Relaxed structures from a DFT study of Cu on W's site in WS2 (P63/mmc)

They can include metastable forms and reference structures, such as a clean host or a free molecule. Learned potentials proposed many of the starting structures, and made any amorphous part.

A periodic cell (CuS36W17, charge -3), relaxed in r2SCAN+rVV10 with forces of up to 0.16 eV/Å left:
54
Lattice="9.5115 0 0 4.7557 8.2372 0 0 0 12.4942" pbc="T T T"
S 7.784 0.827 1.41
S 6.335 3.692 1.534
S 7.954 6.394 1.522
S 11.038 6.361 1.502
S 1.602 0.842 1.596
S 4.697 0.913 1.552
S 3.117 3.652 1.594
S 4.764 6.432 1.553
S 9.47 3.624 1.681
W 6.319 1.838 3.027
W 12.601 7.281 3.037
W 3.165 1.814 3.15
W 4.737 4.582 3.103
W 7.894 4.64 3.133
W 6.424 7.265 3.116
W 9.51 7.293 3.108
W 11.066 4.636 3.156
Cu 9.898 2.029 3.373
S 8.043 0.96 4.449
S 4.82 0.923 4.637
S 6.327 3.64 4.639
S 4.735 6.451 4.617
S 3.164 3.673 4.683
S 7.958 6.416 4.713
S 11.109 6.461 4.7
S 1.729 0.787 4.77
S 9.467 3.838 4.785
S 3.166 1.826 7.806
S 6.336 1.824 7.807
S 9.502 1.824 7.805
S 4.747 4.574 7.806
S 7.918 4.575 7.802
S 11.082 4.574 7.798
S 6.333 7.318 7.808
S 9.504 7.317 7.81
S 12.674 7.322 7.806
W 1.586 0.915 9.369
W 4.757 0.918 9.374
W 7.92 0.916 9.374
W 3.157 3.664 9.368
W 6.34 3.659 9.369
W 9.507 3.664 9.367
W 4.753 6.408 9.371
W 7.92 6.405 9.372
W 11.098 6.399 9.373
S 3.16 1.826 10.935
S 6.338 1.826 10.942
S 9.503 1.826 10.933
S 4.745 4.569 10.93
S 7.919 4.57 10.935
S 11.082 4.569 10.94
S 6.335 7.323 10.937
S 9.506 7.313 10.937
S 12.676 7.321 10.941

A periodic cell (CuS36W17, charge -2, atomic moments summing to 0.8 μB), relaxed in r2SCAN+rVV10 with forces of up to 0.11 eV/Å left:
54
Lattice="9.5115 0 0 4.7557 8.2372 0 0 0 12.4942" pbc="T T T"
S 9.476 3.772 1.548
S 7.946 6.444 1.526
S 1.63 0.879 1.588
S 4.765 0.911 1.557
S 7.909 0.892 1.604
S 3.17 3.665 1.575
S 6.356 3.654 1.57
S 4.761 6.436 1.593
S 11.092 6.414 1.55
W 3.199 1.813 3.118
W 6.311 1.81 3.125
Cu 9.915 2.066 3.114
W 4.765 4.58 3.124
W 11.095 4.617 3.125
W 7.916 4.662 3.097
W 6.406 7.262 3.149
W 9.506 7.317 3.123
W 12.644 7.295 3.13
S 1.646 0.831 4.689
S 4.752 0.912 4.69
S 7.887 0.892 4.664
S 3.17 3.66 4.669
S 6.373 3.652 4.657
S 9.508 3.721 4.653
S 4.756 6.418 4.68
S 7.966 6.409 4.719
S 11.089 6.415 4.697
S 3.175 1.833 7.806
S 6.348 1.83 7.804
S 9.516 1.833 7.807
S 4.76 4.579 7.81
S 7.932 4.577 7.809
S 11.099 4.578 7.806
S 6.345 7.325 7.807
S 9.517 7.327 7.809
S 12.684 7.328 7.804
W 1.595 0.923 9.369
W 4.767 0.926 9.369
W 7.935 0.922 9.369
W 3.178 3.667 9.369
W 6.352 3.665 9.369
W 9.522 3.669 9.37
W 4.763 6.416 9.37
W 7.935 6.413 9.37
W 11.11 6.413 9.369
S 3.174 1.832 10.933
S 6.348 1.829 10.935
S 9.516 1.833 10.931
S 4.761 4.578 10.929
S 7.93 4.578 10.931
S 11.101 4.578 10.932
S 6.345 7.326 10.93
S 9.518 7.324 10.93
S 12.685 7.327 10.935

A periodic cell (CuS36W17, charge -4, atomic moments summing to 0.8 μB), relaxed in r2SCAN+rVV10 with forces of up to 0.17 eV/Å left:
54
Lattice="9.5115 0 0 4.7557 8.2372 0 0 0 12.4942" pbc="T T T"
S 7.782 0.839 1.409
S 4.696 0.902 1.525
S 6.331 3.687 1.538
S 7.939 6.404 1.527
S 11.04 6.366 1.51
S 1.568 0.873 1.641
S 3.126 3.645 1.596
S 4.768 6.429 1.564
S 9.465 3.631 1.655
W 6.289 1.82 3.032
W 12.604 7.287 3.04
W 4.738 4.578 3.107
W 7.889 4.638 3.124
W 6.414 7.269 3.134
W 9.502 7.304 3.11
W 3.2 1.801 3.158
W 11.072 4.628 3.152
Cu 9.97 2.053 3.352
S 8.057 0.987 4.421
S 6.332 3.638 4.636
S 4.728 6.444 4.629
S 4.822 0.909 4.674
S 3.165 3.672 4.685
S 7.957 6.407 4.713
S 11.106 6.457 4.692
S 1.732 0.798 4.791
S 9.47 3.81 4.768
S 3.168 1.826 7.803
S 6.335 1.822 7.801
S 9.502 1.824 7.803
S 4.746 4.573 7.801
S 7.916 4.575 7.801
S 11.08 4.575 7.794
S 6.33 7.318 7.802
S 9.504 7.316 7.805
S 12.673 7.324 7.8
W 1.587 0.912 9.365
W 4.76 0.913 9.373
W 7.918 0.917 9.373
W 3.154 3.666 9.367
W 6.335 3.654 9.367
W 9.507 3.664 9.367
W 4.75 6.406 9.369
W 7.916 6.408 9.37
W 11.095 6.398 9.372
S 3.16 1.825 10.935
S 6.338 1.825 10.946
S 9.504 1.824 10.931
S 4.745 4.569 10.933
S 7.915 4.57 10.934
S 11.078 4.57 10.943
S 6.33 7.323 10.937
S 9.505 7.311 10.94
S 12.676 7.322 10.942

A periodic cell (CuS76W37, charge -2, atomic moments summing to 0.8 μB), relaxed in r2SCAN+rVV10:
114
Lattice="-11.0967 -8.2372 0 -12.6819 5.4914 0 -6.341 0 -12.4942" pbc="T T T"
S -15.795 -7.357 -10.916
S -23.753 -4.584 -10.933
S -20.578 -4.6 -10.915
S -14.271 -4.58 -10.923
S -17.438 -4.493 -10.918
S -9.554 -1.859 -10.937
S -25.322 -1.847 -10.941
S -22.174 -1.838 -10.931
S -19.022 -1.785 -10.94
S -15.85 -1.784 -10.943
S -12.701 -1.841 -10.936
S -23.787 0.902 -10.932
S -20.613 0.929 -10.932
S -17.443 0.943 -10.932
S -14.269 0.918 -10.936
S -11.132 0.895 -10.932
S -7.997 0.864 -10.907
S -15.817 3.648 -10.941
S -19.032 3.691 -10.915
W -14.196 -6.428 -9.372
Cu -16.968 -6.128 -9.374
W -25.335 -3.672 -9.371
W -22.17 -3.672 -9.37
W -12.689 -3.667 -9.37
W -19.029 -3.594 -9.37
W -15.835 -3.581 -9.372
W -23.76 -0.927 -9.371
W -20.603 -0.897 -9.37
W -17.435 -0.883 -9.37
W -14.271 -0.904 -9.37
W -11.128 -0.936 -9.369
W -7.992 -0.936 -9.369
W -22.214 1.819 -9.37
W -15.841 1.835 -9.37
W -12.692 1.825 -9.37
W -9.544 1.783 -9.369
W -19.03 1.852 -9.37
W -17.389 4.536 -9.372
S -15.797 -7.356 -7.83
S -20.578 -4.598 -7.824
S -14.271 -4.581 -7.819
S -11.105 -4.59 -7.809
S -17.438 -4.497 -7.828
S -9.554 -1.86 -7.803
S -25.322 -1.847 -7.802
S -22.174 -1.837 -7.81
S -19.022 -1.785 -7.801
S -15.851 -1.786 -7.798
S -12.701 -1.842 -7.804
S -20.612 0.929 -7.808
S -17.442 0.944 -7.809
S -14.269 0.918 -7.805
S -11.133 0.895 -7.807
S -8 0.863 -7.828
S -15.817 3.65 -7.801
S -19.03 3.691 -7.826
S -12.657 3.654 -7.808
S -17.437 -6.407 -4.69
S -14.266 -6.407 -4.686
S -11.097 -6.406 -4.681
S -22.193 -3.66 -4.684
S -19.022 -3.661 -4.688
S -15.851 -3.662 -4.687
S -12.68 -3.662 -4.683
S -9.511 -3.662 -4.683
S -20.609 -0.915 -4.684
S -17.437 -0.915 -4.686
S -14.266 -0.915 -4.684
S -11.096 -0.915 -4.686
S -7.927 -0.914 -4.69
S -4.755 -0.914 -4.687
S -19.023 1.832 -4.686
S -15.852 1.831 -4.685
S -12.682 1.832 -4.684
S -9.511 1.83 -4.69
S -14.267 4.578 -4.684
W -12.683 -7.322 -3.12
W -20.608 -4.576 -3.125
W -17.437 -4.576 -3.126
W -14.266 -4.578 -3.123
W -11.096 -4.576 -3.12
W -7.926 -4.576 -3.123
W -22.193 -1.83 -3.12
W -19.023 -1.83 -3.124
W -15.852 -1.831 -3.124
W -12.681 -1.831 -3.123
W -9.51 -1.83 -3.124
W -6.341 -1.828 -3.125
W -17.437 0.916 -3.125
W -14.267 0.916 -3.123
W -11.096 0.916 -3.124
W -7.926 0.915 -3.129
W -4.755 0.916 -3.126
W -15.852 3.662 -3.123
W -12.682 3.663 -3.123
S -14.267 -6.407 -1.558
S -11.097 -6.407 -1.557
S -22.192 -3.661 -1.559
S -19.022 -3.662 -1.563
S -15.852 -3.662 -1.562
S -12.681 -3.661 -1.559
S -9.51 -3.66 -1.559
S -6.34 -3.66 -1.562
S -20.607 -0.916 -1.559
S -17.437 -0.915 -1.563
S -14.267 -0.915 -1.562
S -11.095 -0.915 -1.562
S -7.925 -0.913 -1.564
S -4.755 -0.913 -1.562
S -15.852 1.831 -1.562
S -12.681 1.832 -1.561
S -9.51 1.831 -1.564
S -6.341 1.831 -1.565
S -14.267 4.577 -1.557

A periodic cell (CuS76W37, atomic moments summing to 2.5 μB), relaxed in r2SCAN+rVV10 with forces of up to 0.24 eV/Å left:
114
Lattice="-11.0967 -8.2372 0 -12.6819 5.4914 0 -6.341 0 -12.4942" pbc="T T T"
S -15.799 -7.416 -10.946
S -23.758 -4.632 -10.935
S -20.573 -4.64 -10.908
S -17.444 -4.56 -10.893
S -14.31 -4.64 -10.91
S -25.34 -1.902 -10.939
S -22.189 -1.889 -10.932
S -12.706 -1.898 -10.935
S -9.554 -1.912 -10.946
S -19.032 -1.839 -10.928
S -15.858 -1.842 -10.93
S -11.131 0.842 -10.939
S -7.995 0.816 -10.942
S -23.802 0.851 -10.933
S -20.622 0.872 -10.936
S -17.446 0.883 -10.938
S -14.27 0.868 -10.935
S -19.031 3.613 -10.934
S -15.826 3.588 -10.943
Cu -17.464 -6.741 -9.42
W -14.232 -6.493 -9.374
W -25.347 -3.728 -9.373
W -22.175 -3.719 -9.368
W -12.705 -3.725 -9.369
W -18.997 -3.647 -9.351
W -15.882 -3.647 -9.353
W -23.775 -0.976 -9.371
W -14.268 -0.952 -9.369
W -11.122 -0.986 -9.373
W -7.981 -1.011 -9.383
W -20.623 -0.948 -9.37
W -17.444 -0.931 -9.366
W -9.558 1.739 -9.374
W -22.216 1.768 -9.373
W -19.033 1.79 -9.375
W -15.852 1.779 -9.372
W -12.688 1.779 -9.371
W -17.402 4.49 -9.382
S -15.824 -7.399 -7.836
S -20.581 -4.646 -7.821
S -14.302 -4.646 -7.821
S -11.115 -4.639 -7.809
S -17.444 -4.508 -7.784
S -25.344 -1.903 -7.807
S -22.19 -1.886 -7.806
S -12.702 -1.896 -7.806
S -9.546 -1.905 -7.806
S -19.038 -1.823 -7.799
S -15.852 -1.828 -7.798
S -11.127 0.841 -7.807
S -7.968 0.833 -7.841
S -20.622 0.876 -7.81
S -17.448 0.891 -7.804
S -14.269 0.871 -7.806
S -19.032 3.622 -7.827
S -15.834 3.596 -7.808
S -12.665 3.605 -7.807
S -17.436 -6.405 -4.686
S -14.266 -6.406 -4.683
S -11.097 -6.405 -4.682
S -22.192 -3.66 -4.684
S -19.022 -3.659 -4.685
S -15.851 -3.66 -4.684
S -12.682 -3.661 -4.682
S -9.512 -3.661 -4.682
S -20.608 -0.914 -4.683
S -17.437 -0.915 -4.683
S -14.266 -0.915 -4.682
S -11.096 -0.915 -4.683
S -7.926 -0.914 -4.685
S -4.755 -0.914 -4.685
S -19.023 1.832 -4.684
S -15.852 1.831 -4.684
S -12.681 1.831 -4.683
S -9.51 1.831 -4.685
S -14.267 4.578 -4.683
W -12.681 -7.321 -3.121
W -20.607 -4.575 -3.124
W -17.437 -4.575 -3.124
W -14.266 -4.575 -3.121
W -11.096 -4.575 -3.12
W -7.926 -4.575 -3.123
W -22.193 -1.829 -3.121
W -19.023 -1.83 -3.123
W -15.852 -1.831 -3.122
W -12.681 -1.831 -3.122
W -9.51 -1.83 -3.122
W -6.34 -1.829 -3.123
W -17.438 0.916 -3.124
W -14.267 0.916 -3.123
W -11.096 0.916 -3.123
W -7.925 0.916 -3.124
W -4.755 0.916 -3.124
W -15.852 3.662 -3.123
W -12.681 3.662 -3.124
S -14.267 -6.406 -1.561
S -11.096 -6.405 -1.559
S -22.192 -3.661 -1.562
S -19.022 -3.66 -1.563
S -15.851 -3.661 -1.561
S -12.681 -3.66 -1.559
S -9.511 -3.66 -1.559
S -6.341 -3.661 -1.562
S -20.607 -0.915 -1.561
S -17.437 -0.914 -1.562
S -14.267 -0.914 -1.561
S -11.095 -0.914 -1.562
S -7.925 -0.914 -1.563
S -4.755 -0.914 -1.563
S -15.852 1.831 -1.563
S -12.681 1.832 -1.563
S -9.51 1.831 -1.564
S -6.34 1.832 -1.563
S -14.267 4.576 -1.562

A periodic cell (CuS36W17, charge -1), relaxed in r2SCAN+rVV10:
54
Lattice="9.5115 0 0 4.7557 8.2372 0 0 0 12.4942" pbc="T T T"
S 7.808 0.849 1.441
S 4.756 6.392 1.543
S 7.945 6.406 1.516
S 1.611 0.836 1.614
S 4.705 0.9 1.555
S 3.09 3.619 1.622
S 6.333 3.67 1.553
S 9.462 3.692 1.648
S 11.055 6.371 1.556
W 6.321 1.816 3.044
W 12.661 7.313 3.039
W 4.726 4.559 3.116
W 7.867 4.665 3.141
W 6.391 7.224 3.118
W 9.5 7.316 3.124
W 3.17 1.756 3.168
W 11.029 4.613 3.176
Cu 9.818 2.017 3.435
S 8.061 0.994 4.486
S 4.728 6.423 4.644
S 4.828 0.912 4.673
S 3.14 3.644 4.692
S 6.333 3.631 4.654
S 7.939 6.425 4.747
S 11.132 6.476 4.672
S 1.729 0.791 4.773
S 9.472 3.874 4.802
S 3.166 1.825 7.83
S 6.337 1.826 7.831
S 9.505 1.826 7.828
S 4.748 4.572 7.83
S 7.917 4.573 7.833
S 11.091 4.574 7.829
S 6.333 7.316 7.834
S 9.506 7.32 7.833
S 12.676 7.321 7.83
W 1.583 0.915 9.391
W 4.754 0.918 9.393
W 7.925 0.916 9.394
W 3.166 3.66 9.391
W 6.337 3.66 9.392
W 9.509 3.662 9.389
W 4.752 6.406 9.392
W 7.923 6.407 9.393
W 11.096 6.407 9.392
S 3.162 1.825 10.954
S 6.336 1.826 10.955
S 9.507 1.828 10.953
S 4.746 4.57 10.951
S 7.921 4.57 10.952
S 11.089 4.571 10.953
S 6.333 7.319 10.953
S 9.508 7.318 10.952
S 12.676 7.318 10.954

A periodic cell (CuS36W17, charge +1, net moment 2 μB), relaxed in HSE06 with forces of up to 0.16 eV/Å left:
54
Lattice="9.5115 0 0 4.7557 8.2372 0 0 0 12.4942" pbc="T T T"
S 1.714 0.803 1.489
S 7.868 0.894 1.517
S 7.971 6.365 1.546
S 4.77 0.901 1.554
S 3.111 3.65 1.606
S 6.33 3.684 1.585
S 4.75 6.414 1.559
S 11.074 6.384 1.57
S 9.486 3.638 1.667
Cu 9.586 1.544 2.938
W 3.193 1.786 3.11
W 6.308 1.848 3.101
W 4.723 4.582 3.119
W 6.415 7.285 3.078
W 9.517 7.319 3.121
W 12.639 7.33 3.086
W 7.897 4.613 3.175
W 11.027 4.609 3.174
S 1.63 0.876 4.617
S 7.981 0.975 4.57
S 4.754 6.45 4.628
S 4.776 0.912 4.663
S 3.137 3.641 4.664
S 6.308 3.666 4.679
S 7.93 6.447 4.704
S 11.11 6.461 4.679
S 9.482 3.818 4.762
S 3.17 1.832 7.809
S 6.34 1.833 7.809
S 9.511 1.834 7.81
S 4.753 4.581 7.809
S 7.925 4.581 7.809
S 11.095 4.58 7.807
S 6.34 7.327 7.81
S 9.51 7.327 7.81
S 12.682 7.328 7.808
W 1.589 0.924 9.357
W 4.76 0.925 9.357
W 7.931 0.926 9.356
W 3.173 3.67 9.354
W 6.345 3.671 9.355
W 9.515 3.671 9.354
W 4.759 6.417 9.356
W 7.93 6.415 9.355
W 11.101 6.415 9.354
S 3.169 1.836 10.903
S 6.341 1.836 10.902
S 9.511 1.837 10.903
S 4.752 4.581 10.901
S 7.925 4.58 10.902
S 11.094 4.582 10.902
S 6.34 7.325 10.902
S 9.511 7.324 10.901
S 12.678 7.327 10.902

A periodic cell (CuS36W17, net moment 3 μB), relaxed in HSE06 with forces of up to 0.16 eV/Å left:
54
Lattice="9.5115 0 0 4.7557 8.2372 0 0 0 12.4942" pbc="T T T"
S 1.685 0.835 1.503
S 4.755 0.902 1.548
S 7.84 0.864 1.501
S 3.135 3.663 1.599
S 6.373 3.669 1.599
S 4.753 6.395 1.553
S 7.96 6.384 1.554
S 11.069 6.385 1.562
S 9.496 3.656 1.679
Cu 9.522 1.521 2.932
W 3.194 1.805 3.102
W 6.305 1.815 3.098
W 4.751 4.574 3.118
W 6.381 7.286 3.083
W 9.512 7.326 3.119
W 12.646 7.295 3.084
W 7.943 4.638 3.179
W 11.062 4.617 3.169
S 1.588 0.909 4.59
S 7.947 0.941 4.578
S 4.754 6.432 4.635
S 4.759 0.914 4.663
S 3.16 3.648 4.663
S 6.345 3.649 4.666
S 7.922 6.469 4.696
S 11.106 6.457 4.682
S 9.493 3.84 4.766
S 3.17 1.835 7.809
S 6.342 1.834 7.809
S 9.512 1.835 7.809
S 4.756 4.582 7.809
S 7.925 4.582 7.808
S 11.097 4.582 7.808
S 6.34 7.329 7.81
S 9.512 7.328 7.809
S 12.683 7.329 7.808
W 1.589 0.925 9.359
W 4.76 0.925 9.357
W 7.932 0.925 9.358
W 3.174 3.67 9.357
W 6.346 3.67 9.357
W 9.516 3.671 9.355
W 4.76 6.416 9.357
W 7.93 6.415 9.356
W 11.102 6.415 9.356
S 3.171 1.837 10.905
S 6.341 1.836 10.905
S 9.512 1.838 10.907
S 4.755 4.58 10.904
S 7.928 4.58 10.904
S 11.095 4.581 10.905
S 6.341 7.326 10.905
S 9.512 7.326 10.904
S 12.681 7.326 10.905

A periodic cell (CuS36W17, charge -1), relaxed in HSE06:
54
Lattice="9.5115 0 0 4.7557 8.2372 0 0 0 12.4942" pbc="T T T"
S 1.755 0.768 1.456
S 9.475 3.862 1.487
S 7.949 6.411 1.512
S 4.832 0.91 1.586
S 3.135 3.643 1.57
S 6.343 3.627 1.619
S 4.724 6.412 1.609
S 11.128 6.473 1.588
S 8.054 0.987 1.773
Cu 9.824 2.004 2.809
W 3.17 1.748 3.071
W 4.724 4.553 3.132
W 11.025 4.617 3.08
W 7.87 4.67 3.129
W 6.39 7.221 3.106
W 9.5 7.317 3.125
W 6.324 1.809 3.206
W 12.659 7.309 3.205
S 1.592 0.851 4.587
S 3.087 3.611 4.612
S 9.458 3.737 4.625
S 4.703 0.899 4.68
S 6.329 3.667 4.689
S 4.76 6.391 4.681
S 7.935 6.425 4.721
S 11.056 6.373 4.683
S 7.807 0.839 4.795
S 3.163 1.826 7.8
S 6.335 1.826 7.799
S 9.508 1.827 7.799
S 4.747 4.571 7.801
S 7.921 4.571 7.8
S 11.09 4.571 7.8
S 6.335 7.321 7.801
S 9.507 7.321 7.801
S 12.677 7.319 7.798
W 4.755 0.917 9.349
W 7.926 0.916 9.347
W 3.167 3.66 9.35
W 6.339 3.66 9.349
W 9.51 3.661 9.35
W 4.753 6.407 9.348
W 7.925 6.407 9.348
W 11.097 6.407 9.348
W 1.584 0.916 9.351
S 3.166 1.826 10.9
S 6.338 1.825 10.899
S 9.505 1.827 10.9
S 4.75 4.571 10.898
S 7.919 4.572 10.895
S 11.091 4.574 10.898
S 6.335 7.315 10.896
S 9.508 7.318 10.896
S 12.677 7.32 10.898

A periodic cell (CuS36W17, charge -2, net moment 1 μB), relaxed in HSE06 with forces of up to 0.19 eV/Å left:
54
Lattice="9.5115 0 0 4.7557 8.2372 0 0 0 12.4942" pbc="T T T"
S 7.796 0.838 1.424
S 4.707 0.906 1.546
S 4.758 6.391 1.542
S 7.946 6.401 1.535
S 11.055 6.372 1.545
S 1.619 0.838 1.593
S 3.102 3.63 1.611
S 6.344 3.674 1.556
S 9.473 3.671 1.675
W 6.321 1.816 3.03
W 12.656 7.304 3.024
W 3.17 1.77 3.142
W 4.733 4.562 3.101
W 7.896 4.651 3.141
W 6.385 7.253 3.101
W 9.507 7.321 3.105
W 11.042 4.619 3.159
Cu 9.836 2.036 3.395
S 8.043 0.978 4.458
S 4.82 0.918 4.643
S 6.334 3.628 4.625
S 4.729 6.424 4.61
S 1.713 0.797 4.729
S 3.15 3.65 4.662
S 7.938 6.438 4.694
S 11.129 6.477 4.652
S 9.469 3.888 4.793
S 3.166 1.826 7.822
S 6.337 1.825 7.823
S 9.505 1.826 7.82
S 4.749 4.573 7.823
S 7.918 4.574 7.823
S 11.091 4.575 7.821
S 6.334 7.318 7.824
S 9.506 7.32 7.824
S 12.676 7.322 7.822
W 1.584 0.915 9.371
W 4.754 0.918 9.374
W 7.925 0.915 9.376
W 3.167 3.66 9.372
W 6.339 3.66 9.373
W 9.51 3.662 9.369
W 4.753 6.408 9.373
W 7.923 6.407 9.373
W 11.097 6.407 9.373
S 3.162 1.825 10.924
S 6.337 1.826 10.927
S 9.507 1.828 10.923
S 4.748 4.571 10.921
S 7.923 4.571 10.922
S 11.089 4.571 10.923
S 6.335 7.32 10.924
S 9.508 7.318 10.923
S 12.676 7.319 10.926

A periodic cell (CuS36W17, charge -3), relaxed in HSE06 with forces of up to 0.17 eV/Å left:
54
Lattice="9.5115 0 0 4.7557 8.2372 0 0 0 12.4942" pbc="T T T"
S 9.477 3.792 1.54
S 7.951 6.427 1.548
S 1.656 0.829 1.571
S 4.757 0.917 1.575
S 7.884 0.891 1.595
S 6.359 3.65 1.593
S 3.164 3.657 1.589
S 4.756 6.43 1.599
S 11.093 6.415 1.562
W 3.186 1.804 3.126
W 6.319 1.804 3.125
Cu 9.974 2.101 3.111
W 4.758 4.576 3.124
W 11.082 4.615 3.119
W 7.929 4.655 3.118
W 6.412 7.276 3.13
W 9.508 7.315 3.123
W 12.638 7.306 3.126
S 1.672 0.818 4.705
S 4.758 0.914 4.676
S 7.885 0.881 4.657
S 3.16 3.66 4.657
S 6.362 3.652 4.652
S 9.479 3.763 4.671
S 4.754 6.427 4.653
S 7.956 6.417 4.699
S 11.092 6.408 4.682
S 3.174 1.832 7.815
S 6.348 1.831 7.815
S 9.515 1.833 7.817
S 4.759 4.58 7.82
S 7.933 4.579 7.816
S 11.099 4.579 7.816
S 6.346 7.326 7.817
S 9.516 7.327 7.819
S 12.686 7.328 7.815
W 1.596 0.921 9.369
W 4.764 0.925 9.37
W 7.933 0.921 9.37
W 3.176 3.665 9.37
W 6.351 3.666 9.369
W 9.52 3.67 9.37
W 4.763 6.416 9.37
W 7.933 6.412 9.37
W 11.108 6.411 9.37
S 3.174 1.83 10.924
S 6.348 1.831 10.925
S 9.515 1.833 10.922
S 4.76 4.578 10.92
S 7.931 4.578 10.922
S 11.101 4.579 10.924
S 6.347 7.327 10.924
S 9.517 7.324 10.921
S 12.686 7.328 10.925

A periodic cell (CuS36W17, charge -4, net moment 1 μB), relaxed in HSE06 with forces of up to 0.15 eV/Å left:
54
Lattice="9.5115 0 0 4.7557 8.2372 0 0 0 12.4942" pbc="T T T"
S 9.485 3.776 1.542
S 1.649 0.847 1.571
S 4.768 0.914 1.556
S 7.915 0.912 1.605
S 3.165 3.658 1.589
S 6.357 3.658 1.59
S 4.762 6.427 1.601
S 7.952 6.431 1.551
S 11.102 6.427 1.556
W 3.212 1.801 3.125
W 6.308 1.809 3.122
Cu 9.989 2.103 3.117
W 4.757 4.577 3.124
W 11.09 4.629 3.119
W 7.926 4.652 3.113
W 6.407 7.279 3.133
W 9.517 7.324 3.123
W 12.645 7.302 3.13
S 6.363 3.66 4.649
S 1.664 0.836 4.701
S 4.77 0.913 4.692
S 7.91 0.9 4.655
S 3.162 3.66 4.656
S 9.486 3.748 4.67
S 4.761 6.421 4.658
S 7.959 6.417 4.695
S 11.097 6.418 4.691
S 3.182 1.833 7.811
S 6.355 1.834 7.811
S 9.521 1.838 7.815
S 4.765 4.583 7.815
S 7.938 4.582 7.814
S 11.105 4.585 7.813
S 6.349 7.33 7.815
S 9.52 7.33 7.815
S 12.693 7.335 7.809
W 1.603 0.925 9.368
W 4.771 0.925 9.37
W 7.94 0.924 9.369
W 3.182 3.667 9.37
W 6.354 3.667 9.369
W 9.526 3.675 9.371
W 4.766 6.419 9.37
W 7.937 6.415 9.37
W 11.113 6.419 9.369
S 3.181 1.833 10.928
S 6.356 1.834 10.93
S 9.522 1.837 10.923
S 4.766 4.582 10.924
S 7.936 4.581 10.923
S 11.106 4.585 10.926
S 6.351 7.332 10.925
S 9.522 7.327 10.925
S 12.693 7.334 10.928

A periodic cell (CuS36W17, charge -3), relaxed in HSE06 with forces of up to 0.17 eV/Å left:
54
Lattice="9.5115 0 0 4.7557 8.2372 0 0 0 12.4942" pbc="T T T"
S 9.477 3.805 1.509
S 7.933 6.441 1.55
S 1.639 0.865 1.584
S 4.773 0.909 1.561
S 7.951 0.929 1.629
S 3.145 3.644 1.595
S 6.342 3.652 1.587
S 4.757 6.413 1.602
S 11.102 6.435 1.561
W 3.203 1.779 3.126
W 6.312 1.806 3.125
Cu 9.916 2.07 3.11
W 4.744 4.564 3.124
W 7.907 4.646 3.098
W 11.07 4.631 3.116
W 6.379 7.261 3.148
W 9.512 7.326 3.124
W 12.659 7.302 3.134
S 7.929 0.914 4.649
S 3.141 3.646 4.648
S 6.357 3.657 4.644
S 1.672 0.819 4.726
S 4.768 0.907 4.692
S 9.499 3.737 4.658
S 4.75 6.399 4.668
S 7.955 6.403 4.696
S 11.095 6.424 4.684
S 3.176 1.831 7.815
S 6.349 1.832 7.814
S 9.517 1.835 7.815
S 4.76 4.579 7.819
S 7.933 4.578 7.817
S 11.1 4.58 7.816
S 6.346 7.326 7.816
S 9.516 7.328 7.818
S 12.688 7.33 7.813
W 1.596 0.922 9.368
W 4.767 0.924 9.37
W 7.937 0.923 9.369
W 3.178 3.666 9.369
W 6.351 3.665 9.369
W 9.521 3.669 9.371
W 4.763 6.415 9.37
W 7.934 6.413 9.369
W 11.109 6.415 9.368
S 3.175 1.831 10.923
S 6.351 1.831 10.925
S 9.517 1.834 10.923
S 4.76 4.578 10.919
S 7.931 4.579 10.921
S 11.102 4.581 10.922
S 6.346 7.327 10.921
S 9.519 7.323 10.92
S 12.688 7.329 10.923

A periodic cell (CuS36W17, charge -1, net moment 2 μB), relaxed in HSE06 with forces of up to 0.19 eV/Å left:
54
Lattice="9.5115 0 0 4.7557 8.2372 0 0 0 12.4942" pbc="T T T"
S 7.768 0.82 1.419
S 4.691 0.899 1.54
S 7.94 6.419 1.52
S 11.044 6.364 1.538
S 3.132 3.64 1.604
S 6.356 3.665 1.562
S 4.768 6.403 1.551
S 1.541 0.889 1.686
S 9.473 3.657 1.673
W 6.302 1.793 3.033
W 12.64 7.296 3.025
W 4.75 4.569 3.104
W 7.891 4.676 3.135
W 6.394 7.236 3.13
W 9.493 7.315 3.109
W 3.201 1.8 3.155
W 11.089 4.625 3.156
Cu 9.88 2.054 3.313
S 8.011 0.963 4.45
S 6.355 3.621 4.622
S 4.726 6.431 4.622
S 1.697 0.826 4.74
S 4.807 0.908 4.66
S 3.178 3.667 4.674
S 9.494 3.823 4.743
S 7.954 6.431 4.726
S 11.118 6.466 4.657
S 3.165 1.827 7.822
S 6.336 1.825 7.821
S 9.503 1.826 7.819
S 4.749 4.572 7.822
S 7.918 4.572 7.823
S 11.091 4.573 7.821
S 6.333 7.317 7.824
S 9.507 7.32 7.824
S 12.675 7.321 7.821
W 1.582 0.916 9.369
W 4.754 0.917 9.372
W 7.924 0.915 9.373
W 3.167 3.66 9.371
W 6.338 3.659 9.371
W 9.509 3.66 9.368
W 4.752 6.407 9.371
W 7.923 6.407 9.371
W 11.096 6.407 9.371
S 3.161 1.826 10.92
S 6.335 1.826 10.922
S 9.505 1.827 10.921
S 4.748 4.571 10.919
S 7.921 4.571 10.918
S 11.089 4.57 10.919
S 6.334 7.32 10.919
S 9.506 7.318 10.919
S 12.675 7.318 10.921
